First-principles data

Crystal; Space group; Case; Theory; Remark; Result; experiment
HfS₆Sn₂; C2/m; -; r²SCAN+D3(BJ); -; mean electron mass 0.77 electron masses; -
Al2B5N4Sb3; R3m; -; SOGGA; doubtful: it includes the strain energy of another functional's geometry; energy of formation 0.1 eV per atom; -
AuCs₄O₂RbTe; P4/mmm; cell parameters taken from Cs₄RbAuO₂Se; r2SCAN meta-GGA; -; "elastic constant C33 55.04 GPa; elastic constant C44 6.32 GPa; Poisson's ratio (Hill average) 0.332; longitudinal speed of sound in a polycrystal 2.735 km/s; transverse speed of sound in a polycrystal 1.371 km/s; elastic Debye temperature 137.8 K"; -
CoCuNb₅V; Pmm2; -; HSE06 hybrid DFT; -; calculated band gap 0.0 eV; -
Bi₂S₄Sr; R3m; R3m-ordered, unlike-pair fraction 20%; r²SCAN+D3(BJ); -; energy relative to the R-3m order with 40% unlike pairs 198.9 meV/atom; -
Xe; Im-3m; at 1.5 GPa; PBEsol+D3(BJ); -; volume 45 Å³ per atom; -
Sr4TeSe3; Imma; -; DFT (PBEsol); -; calculated band gap 1.9 eV; -
Cr2Ga; I4/mcm; -; HSE06 hybrid DFT; doubtful: it includes the strain energy of another functional's geometry; energy of formation 1.0 eV per atom; -
SSc₆SnTe₄; C2/m; cell parameters taken from Sc₆GeTe₄S; r2SCAN meta-GGA; -; "mean distance to the nearest neighbour 2.717 Å; mean distance from the Sn site to its 6 nearest neighbours 2.868 Å"; -
F₆K₂NaZn; I4/m; -; MS0; -; energy of formation -2.4 eV per atom; -
Ag₇Cd; Fm-3m; -; r²SCAN+rVV10; -; energy of formation 0.0 eV per atom; -
RuP; Pnma; -; LAK; -; density of states within about 0.4 eV of the Fermi level 0.411 states/eV per atom; -
Cl₄Cs₂I₂Ta; I4/mmm; -; DFT (PBEsol); -; volume 34 Å³ per atom; -
MnSe₃Ta; P2₁/m; P = 4 GPa; HSEsol; -; net moment 0.0 μB per atom; -
CS₂; Cmce; P = 2 GPa; r²SCAN+D3(BJ); -; volume 22 Å³ per atom; -
CdPdPtGe2; I-4m2; -; r²SCAN+SOC; -; density of states within about 0.2 eV of the Fermi level 0.347 states/eV per atom; -
CsVI6; F-43m; -; DFT (PBEsol); -; "density of states within about 0.2 eV of the Fermi level 1.114 states/eV per atom; spin polarisation near the Fermi level 59.22 %; largest spin moment on one atom 0.922 μB"; -
MgYAu2; P63/mmc; -; WC; -; density of states within about 0.2 eV of the Fermi level 0.623 states/eV per atom; -
AsTe₂; P-3m1; -; MACE-MPA-0 (machine-learned potential); -; volume 29 Å³ per atom; -
C₂CrMo₂N₂Nb; P-3m1; uniaxially strained by +3% along [11-20]; DFT (PBEsol); -; "density of states within about 0.4 eV of the Fermi level 0.417 states/eV per atom; energy relative to the unstrained cell 12.80 meV/atom; uniaxial stress, positive in tension 13.87 GPa"; -
C₂CsPdRb; P3m1; -; MACE-MPA-0 (machine-learned potential); -; "shear modulus (Hill average) 11.82 GPa; Young's modulus (Hill average) 31.64 GPa; elastic constant C11 31.56 GPa; elastic constant C12 18.31 GPa; elastic constant C13 9.46 GPa; elastic constant C33 233.2 GPa"; -
Au₂CsRbSSe; Amm2; -; HSEsol; -; calculated band gap 2.2 eV; -
SnTi₂; P6₃/mmc; uniaxially strained by -3% along [11-20]; r2SCAN meta-GGA; -; volume 18 Å³ per atom; unstrained SnTi2 (P63/mmc): volume 17.81 Å³/atom (diffraction)
AlYZn; Imm2; -; r2SCAN meta-GGA; -; volume 20 Å³ per atom; -